Computed values

With PET-MAD-S 1.6 (machine-learned potential), we obtain for monoclinic As$_2$Bi$_3$La$_6$Sb (C2/m) ((010) in-plane biaxial strain of -1%) an atomic volume of 33.4 Å3/atom.
Calculations on tetragonal CuNb$_2$Sb$_3$ (P-4m2) with optB88-vdW yield an atomic volume of 20.6 Å3/atom.
Calculations on orthorhombic AlKSeTe (I2$_1$2$_1$2$_1$) with PET-OMat-S (machine-learned potential) yield an atomic volume of 33.9 Å3/atom.
With DFT-PBEsol, we obtain for VNb9 (P4/mmm) an atomic volume of 17.0 Å3/atom.
Calculations on rhombohedral Al$_3$In$_4$P$_4$Sb$_3$ (R3m) with DFT-PBEsol yield an atomic volume of 26.9 Å3/atom.
Calculations on GaS (P63/mmc) (started as NiAs type) with PET-OMat-S (machine-learned potential) yield an atomic volume of 18.9 Å3/atom.
Calculations on trigonal Ag$_2$AuInSn$_4$ (P-3m1) with DFT-r2SCAN yield an atomic volume of 24.4 Å3/atom.
With DFT-PBEsol, we obtain for monoclinic Co$_3$CuS$_4$Se$_4$ (C2/m) an atomic volume of 16.1 Å3/atom.
Calculations on In2Ga3AlAs6 (P2) with DFT-PBEsol yield an atomic volume of 24.5 Å3/atom.
Calculations on Ta4TiVFe2 (P4/mmm) with MACE-MPA-0 (machine-learned potential) yield an atomic volume of 15.6 Å3/atom.
With DFT-r2SCAN, we obtain for rhombohedral MgO$_8$Pd$_4$ (R-3m) an atomic volume of 12.4 Å3/atom.
With DFT-PBEsol, we obtain for monoclinic AlAs$_2$Ga$_3$N$_2$ (Pm) ((001) in-plane biaxial strain of -2%) an atomic volume of 15.7 Å3/atom.
Calculations on tetragonal MoNb$_7$ (P4/mmm) ((110) in-plane biaxial strain of +1.5%) with r²SCAN+D3(BJ) yield an atomic volume of 17.5 Å3/atom.
In experiments on C10H8 (P21/c) at ambient pressure, the volume is 10.22 Å³/atom (173 K, diffraction). Calculations on monoclinic C$_{10}$H$_8$ (P2$_1$/c) (external pressure of 1.5 GPa) with rVV10 yield an atomic volume of 8.4 Å3/atom.
With PET-OMAD-S (machine-learned potential), we obtain for rhombohedral C$_3$N$_6$Sc$_2$ (R-3c) (external pressure of 5 GPa) an atomic volume of 12.4 Å3/atom.
With PET-OMat-S (machine-learned potential), we obtain for tetragonal Ni$_3$Se$_4$V (P-42m) an atomic volume of 19.5 Å3/atom.